With PBEsol, we obtain for HfNbMo2C4 (Pmm2) an enthalpy of formation of -0.38 eV/atom. With rev-vdW-DF2, we obtain for AlPt (Pmma) (remark: doubtful: it includes the strain energy of another functional's geometry) an enthalpy of formation of -0.93 eV/atom. When AlPt (P213) is measured, the formation enthalpy is -199.9 kJ/mol (quoted from the de Boer and Pretorius compilations). Calculations on TeSe3O (P1) ((010)-plane biaxial strain: -2%) with PBEsol yield a strain energy Es of 2.265 meV atom⁻¹ and a direction-averaged in-plane stress σip (positive for tension) of -0.834 GPa. With HSE06, we obtain for Sn3Si3GeC3 (Cm) an enthalpy of formation of 0.49 eV/atom. With PBEsol, we obtain for HfMgB4 (P6/mmm) (1/1 superlattice) (remark: doubtful) a ρ(300 K) of 7.1 μΩ·cm. With r²SCAN, we obtain for LiZrPtTl (F-43m) a cell volume per atom of 17.6 Å^3/atom. Calculations on CdCN2 (R-3m) (uniaxially strained by +1.5% along [1-100]) with PET-OMat-S (machine-learned potential) yield a cell volume per atom of 13.8 Å^3/atom. Experimentally, unstrained CdCN2 (R-3m) has a volume of 13.10 Å³/atom (diffraction). With r²SCAN, we obtain for CaBiBO4 (C2/m) a cell volume per atom of 13.5 Å^3/atom. Calculations on Ca2Sn3PbTe6 (C2) with optB88-vdW yield a hole effective mass (harmonic mean over directions) of 0.123 m₀. Calculations on HgTe (P3221) with PET-OMAD-S (machine-learned potential) yield a polycrystalline shear modulus in the Voigt-Reuss-Hill approximation of 13.11 GPa, a Young's modulus E in the Hill approximation of 34.59 GPa, a C11 of 45.84 GPa, a C12 of 18.54 GPa, a C13 of 27.59 GPa and a C33 of 52.26 GPa. Measurements on HgTe (F-43m) find a shear modulus of 14.6 GPa (290 K, Hill average from single-crystal stiffnesses) and a Young's modulus of 39.4 GPa (290 K, Hill average from single-crystal stiffnesses). Calculations on Sn2GeSi (P-6m2) with HSE12s yield a min. optical phonon freq. at Γ (imag. as negative) of 40.58 cm^-1. Calculations on Sr3CaSO3 (Amm2) with r²SCAN+D3(BJ)-ATM yield an enthalpy of formation of -2.82 eV/atom.